Al [Fm-3m] / r2SCAN+D4 / compression modulus: 97 GPa; vs experiment: bulk modulus 76 GPa (polycrystal, average value)
zinc-blende InP [F-43m] / HSE / compression modulus: 69 GPa; vs experiment: bulk modulus 71 GPa (from measured elastic constants)
h-HoMnO<sub>3</sub> / optB86b-vdW / compression modulus: 165 GPa
alpha-BiB3O6 [C2] / PBEsol, Reuss's bound, as under hydrostatic pressure / compression modulus: 22 GPa; vs experiment: bulk modulus 38 GPa (high-pressure powder XRD)
monoclinic NbSe<sub>3</sub> [P2<sub>1</sub>/m] / BEEF-vdW / compression modulus: 24 GPa
CeRu2Si2 [I4/mmm] / BEEF-vdW / compression modulus: 141 GPa
cubic ZrB<sub>12</sub> [Fm-3m] / rev-vdW-DF2 / compression modulus: 235 GPa; vs experiment: bulk modulus 234 GPa (from elastic constants measured at low temperature)
powellite (CaMoO<sub>4</sub>) / r2SCAN+D4 / compression modulus: 87 GPa; vs experiment: bulk modulus 81.92 GPa (293 K, adiabatic, Hill average from single-crystal elastic constants)
rock-salt NaF [Fm-3m] / optB86b-vdW / compression modulus: 48 GPa; vs experiment: bulk modulus 46.5 GPa (rocksalt, 293 K)
rock-salt BaS / PET-OMat, Reuss's bound at 300 K, on a structure that the potential relaxed and DFT didn't / compression modulus: 39 GPa; vs experiment: bulk modulus 55.6 GPa
orthorhombic BaSO<sub>4</sub> [Pnma] / PET-MAD, Reuss's bound at 300 K, on a structure that the potential relaxed and DFT didn't / compression modulus: 51 GPa; vs experiment: bulk modulus 54.5 GPa (barite)
wolframite InTaO<sub>4</sub> [P2/c] / RPBE / compression modulus: 156 GPa; vs experiment: bulk modulus 179 GPa (wolframite)
tetragonal BaFeSi<sub>4</sub>O<sub>10</sub> [P4/ncc] / HSEsol / compression modulus: 93 GPa; vs experiment: bulk modulus 62 GPa (gillespite I (tetragonal), single crystal, isothermal, static compression)
tetragonal CuAs<sub>2</sub>O<sub>4</sub> [P4<sub>2</sub>/mbc] / PBE0 / compression modulus: 24 GPa
Mn3Al2Si3O12 [Ia-3d] / PBE+U / compression modulus: 158 GPa; vs experiment: bulk modulus 174 GPa (spessartine, 298 K)
rhombohedral Sb2Te3 [R-3m] / HSE06+D3 / compression modulus: 43 GPa; vs experiment: bulk modulus 40 GPa (equation of state with B' = 4.0)
hexagonal close-packed Os / RPBE / compression modulus: 386 GPa; vs experiment: bulk modulus 380 GPa (hcp)
cubic SrGeO<sub>3</sub> [Pm-3m] / vdW-DF2 / compression modulus: 134 GPa; vs experiment: bulk modulus 203 GPa (powder, synchrotron X-ray diffraction at 22-55 GPa)
ZrSiS [P4/nmm] / r2SCAN+D4 / compression modulus: 137 GPa; vs experiment: bulk modulus 141 GPa (tetragonal PbFCl-type, high-pressure synchrotron XRD)
monoclinic B<sub>4</sub>C [Cm] / GGA-PBE / compression modulus: 238 GPa; vs experiment: B4C (R-3m): bulk modulus 247 GPa
cubic perovskite KNiF<sub>3</sub> / PBE+D3 / compression modulus: 79 GPa; vs experiment: bulk modulus 83.41 GPa (perovskite, 298 K, isothermal, ultrasonic pulse)
cubic Laves phase LaAl<sub>2</sub> [Fd-3m] / r2SCANh / compression modulus: 72 GPa; vs experiment: bulk modulus 69 GPa
Cr<sub>2</sub>GeC MAX phase / BEEF-vdW / compression modulus: 170 GPa; vs experiment: bulk modulus 182 GPa (MAX phase)
half-Heusler LaPdBi / B3LYP / compression modulus: 67 GPa
half-Heusler ZrCoSb / r²SCAN / compression modulus: 146 GPa; vs experiment: bulk modulus 135 GPa
orthorhombic Ca<sub>2</sub>CuO<sub>3</sub> [Immm] / rev-vdW-DF2, Reuss's bound, as under hydrostatic pressure / compression modulus: 114 GPa
cubic Cs<sub>2</sub>AgBiCl<sub>6</sub> / r2SCANh / compression modulus: 28 GPa
triclinic FeGe(OH)<sub>6</sub> [P1] / r2SCAN, Reuss's bound at 300 K / compression modulus: 78 GPa; vs experiment: FeGe(OH)6 (tetragonal stottite, P42/n): bulk modulus 78.4 GPa (single crystal, 300 K, high-pressure single-crystal X-ray diffraction)
ZnO / optB86b-vdW / compression modulus: 138 GPa; vs experiment: bulk modulus 143 GPa (hexagonal, polycrystal, 293 K)
half-Heusler TiNiSn [F-43m] / HSE06+D3 / compression modulus: 157 GPa; vs experiment: bulk modulus 124.9 GPa
Mo / HSE06+D3 / compression modulus: 313 GPa; vs experiment: bulk modulus 273 GPa (bcc, powder, 300 K, synchrotron XRD in diamond anvil cell)
andradite garnet Ca<sub>3</sub>Fe<sub>2</sub>Si<sub>3</sub>O<sub>12</sub> / HSE06+D3 / compression modulus: 161 GPa; vs experiment: bulk modulus 159 GPa (garnet, 300 K, natural sample, K' fixed at 4, high-pressure compression)